Task: estimate the r2SCANh result for AuS₂Sc (R3̄m).
Answer: calculated Eg (direct) 2.92 eV and calculated density 5.59 g/cm3

Task: estimate the r2SCAN result for AlTi₃V₅ (Imm2).
Answer: formation energy per atom -0.1 eV atom⁻¹

Q: What does r2SCAN give for BiNbO₆Rb₂ (100) (Fm3̄m) (remark: may be polar)?
A: The surface energy is 0.7 J/m^2.

Task: estimate the r2SCAN+rVV10 result for F₉Nb₇O₁₂ (R3) (remark: the magnetic order is undecided).
Answer: net magnetization 0.0 Bohr magnetons per atom

Q: What does r2SCAN give for SeTe₈ (C2)?
A: The shear modulus G is 10 GPa and the Young modulus is 24 GPa.

Q: What does r2SCAN give for A-type La₂O₃?
A: The net magnetization is 0.0 Bohr magnetons per atom.

Q: What does r2SCAN give for TlCuZrSe3 (Cmcm)?
A: The calculated band-gap energy is 0.5 eV.

Q: What does r2SCAN give for B₂Ta₅W₄ (Cmmm)?
A: The B0 is 273 GPa.

Q: What does r2SCAN give for wurtzite-derived Mg₂N₃Sb?
A: The net magnetization is 0.0 Bohr magnetons per atom.

Task: estimate the HSE06 result for Li6C3Br2 (P21/c).
Answer: net magnetization 0.0 Bohr magnetons per atom

Task: estimate the r2SCAN+rVV10 result for GaGe₂SbTe₆ (P3̄1c).
Answer: shear modulus G 15 GPa and Young modulus 38 GPa

Q: What does r2SCAN+U give for SrCoTi2O6 (Pmn21)?
A: The calculated density is 5.10 g/cm3 and the decomposition energy (negative if stable) is 63 meV atom⁻¹.

Task: estimate the HSE06, with r2SCAN's spin-orbit correction result for K2Sn2O3 (R32) (wavelength: 580, thickness: 600, diameter: 10, bias: 0.5, gap: HSE06, bands: semilocal).
Answer: calculated photodiode Eg 1.56 eV

Q: What does r2SCAN give for C₁₈La₅Sr₄ (010) (C2/m)?
A: The work function φ is 2.2 eV.

Q: What does r2SCAN+U give for CaO₃V (P2₁/c)?
A: The B0 is 190 GPa.

Q: What does r2SCANh give for BiF₁₆NaNb₄O₄ (C2) (remark: without LO-TO splitting)?
A: The highest optical phonon frequency at Γ is 1009 cm⁻¹.

Experimentally, CuO (phase not stated) has an ordered moment of 0.68 μB (for Cu, very low temperature).
Task: estimate the r2SCAN+U result for CuO (Pbam).
Answer: highest magnetic moment on any atom 0.64 Bohr magnetons, magnetisation μ0M 0.00 T and FM stabilisation energy against the most favourable competing order -48 meV per magnetic atom

When O4SiZn2 (willemite, R-3) is measured, the density is 4 g/cm³.
Task: estimate the r2SCAN result for O₄SiZn₂-III.
Answer: calculated density 4.27 g/cm3, decomposition energy (negative if stable) 14 meV atom⁻¹ and atomization energy per atom 4.96 eV atom⁻¹

Measurements on GaLiO2 (Pna21) find a volume of 10.75 Å³/atom (diffraction).
Q: What does r2SCAN give for GaLiO₂ (P4₁2₁2)?
A: The atomic volume is 11 Å³/atom.

Task: estimate the r2SCAN, from the optical spectrum result for SrLa2B15H2 (I4/mmm).
Answer: free-carrier plasma frequency ωp 3.90 eV

Task: estimate the r2SCAN+U result for Ca₂O₁₄V₅ (P1).
Answer: atomic volume 15 Å³/atom

Task: estimate the r2SCAN result for Ag₃GaIn₈ (C2).
Answer: hyperbolic bandwidth 0.00 eV, C*ab 1, perceptual lightness L* 92, color coordinate a* 0.00, CIELAB b* 1 and minimum plasma frequency over polarization directions 3.80 eV

In experiments on PbTe (rocksalt, Fm-3m), the smallest direct gap is 0.32 eV (300 K, direct).
Q: What does HSE06 give for PbTe (P6₃/mmc)?
A: The calculated Eg (direct) is 0.92 eV.

Experimentally, GaSb (P63mc) has a band gap of 0.84 eV (nanostructure, monochromated valence EELS onset).
Task: estimate the HSE06 result for wurtzite GaSb.
Answer: calculated band-gap energy 0.7 eV

Task: estimate the r2SCAN result for B₄CLuTi₂ (011̄8) (R3̄m).
Answer: surface energy 2.5 J/m^2

Q: What does PBEsol, with the gap widened to HSE06's give for BiLa₃S₆ (R3̄)?
A: The optical dielectric constant ε∞ with the gap opened to match HSE06 is 6.2 and the ε_static (Eg widened to the HSE06 value) is 17.3.

Q: What does PBEsol give for B₃Cu₃Pt₆S₁₄Si (101) (P222₁) (remark: may be polar)?
A: The surface energy is 0.9 J/m^2.

Task: estimate the r2SCAN with the coupling to phonons result for Nb₆Zr (R3̄).
Answer: Sommerfeld constant γ from r2SCAN 77.59 mJ/(mol K²)

Q: What does r2SCAN give for GaGeLaO₅ (C2/c)?
A: The calculated density is 6.02 g/cm3, the decomposition energy (negative if stable) is 20 meV atom⁻¹ and the atomization energy per atom is 5.67 eV atom⁻¹.

Q: What does r2SCAN+D4, with independent particles give for TaW2B3 (Cmcm)?
A: The Im(ñ) of the film at 193 nm is 2.33 and the refractive index n of the film at 193 nm is 2.30.

Task: estimate the a fit to the RPA's screening (on r2SCAN's bands) result for LiBe2GaSe4 (I-4).
Answer: inverse range of the dielectric screening 1.22 Å⁻¹

Q: What does r2SCAN give for OTa₈ (112) (I4/mmm)?
A: The work function φ is 4.0 eV.